Y2CoNi5 [R3m] | PBE | volume: 14.4 Å^3/atom
pyrochlore bismuth pyrostannate [Fd-3m] | r2SCAN+D3(BJ)-ATM | volume: 13.5 Å^3/atom
BaCaTi2O6 [Fm-3m] | LDA | volume: 11.8 Å^3/atom
IrPd2Au3 [C2/m], biaxially strained by -0.8% in the (100) plane | BLYP | volume: 17.6 Å^3/atom
ScZnAlO4 [R3m] | MACE-MPA-0 (machine-learned potential) | volume: 11.1 Å^3/atom
Ba2VCrO6 [P4/mmm] | CHGNet 0.3.0 (machine-learned potential) | volume: 12.9 Å^3/atom
fluorite-type PtIn2, biaxially strained by +2% in the (001) plane | PBE | volume: 22.9 Å^3/atom; vs experiment: unstrained PtIn2 (Fm-3m): volume = 21.37 Å³/atom (diffraction)
zinc blende indium(III) phosphide [F-43m] | PET-MAD-S 1.6+D3(BJ) (machine-learned potential) | volume: 25.4 Å^3/atom; vs experiment: volume = 25.03 Å³/atom (diffraction)